Calculations on rhombohedral SnPb4Se4Te in #160 with DFT-r2SCAN yield a calculated minimum direct energy gap of 0.473 eV. Experiment gives SnPb4Se4Te (alloy, Fm-3m) a band gap of 0.14 eV (300 K, handbook value).
Calculations on tetragonal Cu2Bi2O2SSe in #99 (-2.4% uniaxial strain along [001]) with DSH yield a calculated minimum direct energy gap of 1.562 eV. As measured, unstrained BiCuOS0.5Se0.5 (alloy, P4/nmm) has a band gap of 0.89 eV (infrared diffuse reflectance).
Calculations on MgHg4S4Se in R3m (-0.8% biaxial strain in the (0001) plane) with DFT-HSE06 yield a calculated minimum direct energy gap of 0.774 eV, an E_strain of 1.038 meV/atom and a ⟨σ_∥⟩ (tension positive) of -0.798 GPa.
Calculations on trigonal Li3YAs2 in #164 with mBEEF yield a calculated minimum direct energy gap of 1.594 eV.
Calculations on rhombohedral BAl6P6As in #160 with DFT (LDA) yield a calculated minimum direct energy gap of 0.659 eV.
Calculations on trigonal HfTi2GeC4 in #156 with DFT-HSE06 yield a calculated minimum direct energy gap of 1.714 eV.
With DFT-HSE06, we obtain for trigonal Ga9NAs8 in #157 (+1.6% biaxial strain in the (10-10) plane) a calculated minimum direct energy gap of 0.171 eV.
Calculations on Sc2AlN3 in I4/mmm (+1% biaxial strain in the (001) plane) with TM yield a calculated minimum direct energy gap of 0.463 eV.
Calculations on monoclinic Pb2HgO2I2 in #12 with rVV10 yield a calculated minimum direct energy gap of 1.774 eV.
With DFT-HSE06, we obtain for CdTe (cadmium(II) telluride) (+3% uniaxial strain along [001], other dimensions held) a calculated minimum direct energy gap of 1.378 eV. Experiment gives CdTe (F-43m) a band gap of 1.4 eV (p-type electrode).
Calculations on MgZn3S2Te2 in C2 with HISS yield a calculated minimum direct energy gap of 3.104 eV.
Calculations on Mg4ZnSe5 in I-4m2 with DFT-r2SCAN yield a calculated minimum direct energy gap of 2.865 eV.
Calculations on rhombohedral ordered AlP0.5Sb0.5 in #160 (at 2 GPa) with DFT (LDA) yield a calculated minimum direct energy gap of 0.547 eV.
With DFT-PBEsol, we obtain for rhombohedral SrCO3 (strontium carbonate) in #160 (-0.75% uniaxial strain along [0001]) a calculated minimum direct energy gap of 4.627 eV.
Calculations on BaInP in P3m1 with DFT-HSE06 yield a calculated minimum direct energy gap of 0.795 eV.
Calculations on Rb2CdF4 in I4/mmm (+1.6% biaxial strain in the (001) plane, other dimensions held) with MGGAC yield a calculated minimum direct energy gap of 6.009 eV.
Calculations on trigonal Ba2SrTe3 in #164 with evGW0@r2SCAN yield a calculated minimum direct energy gap of 3.610 eV.
With DFT-HSE06, we obtain for orthorhombic In3BP4 in #25 (on the lattice of Ga3BP4) a calculated minimum direct energy gap of 0.791 eV.
With DFT-HSE06, we obtain for hexagonal MoN2 (molybdenum dinitride) in #194 (+1.6% uniaxial strain along [1-100]) a calculated minimum direct energy gap of 1.526 eV.
Calculations on trigonal GaBNP in #156 (-1.5% biaxial strain in the (10-10) plane) with TASK yield a calculated minimum direct energy gap of 1.013 eV.
With DFT-HSE06, we obtain for BaSiO3 in R-3m (+2.4% biaxial strain in the (11-20) plane) a calculated minimum direct energy gap of 5.176 eV.
With TASK, we obtain for 8H-carborundum in #186 (+0.5% biaxial strain in the (0001) plane) a calculated minimum direct energy gap of 3.654 eV. As measured, unstrained SiC (3C, F-43m) has a smallest direct gap of 6.0 eV (298 K).
Calculations on Li2MgCdBiSb in Pmm2 (+5.4% shear strain between [001] and [100]) with r2SCANh yield a calculated minimum direct energy gap of 1.102 eV.
Calculations on tetragonal ordered Cd0.25Hg0.25Zn0.5S in #82 (on the lattice of CdHgZn2Se4) with DFT-HSE06 yield a calculated minimum direct energy gap of 1.631 eV.
Calculations on rhombohedral Rb4MgP2 in #166 with HISS yield a calculated minimum direct energy gap of 1.421 eV.
With SCAN, we obtain for trigonal ordered Na0.5Li0.5TaS2 in #164 a calculated minimum direct energy gap of 1.692 eV.
With PBE0+SOC, we obtain for tetragonal Cu2MgSiTe4 in #82 a calculated minimum direct energy gap of 2.073 eV.
With DD-RSH-CAM, we obtain for monoclinic CsCu2Cl2I in #11 a calculated minimum direct energy gap of 5.423 eV.
Calculations on rhombohedral ordered In0.2Ga0.2Al0.6Sb in #160 with optB88-vdW (remark: doubtful: the gap is so narrow that the bands may be crossed or inverted) yield a calculated minimum direct energy gap of 0.057 eV.
Calculations on SnSi4C5 in I-4 with DFT-HSE06 yield a calculated minimum direct energy gap of 3.018 eV.
Calculations on rhombohedral ordered Mg0.5Cd0.5S in #160 (+0.5% uniaxial strain along [0001]) with GW (G0W0 from HSE06) yield a calculated minimum direct energy gap of 3.531 eV.
Calculations on rhombohedral SrZnO2 (strontium zincate) in #166 (-1.2% biaxial strain in the (0001) plane) with r2SCAN+D4 yield a calculated minimum direct energy gap of 3.352 eV. Experiment gives SrZnO2 (Pnma) a band gap of 3.95 eV (nanostructure, optical absorption edge).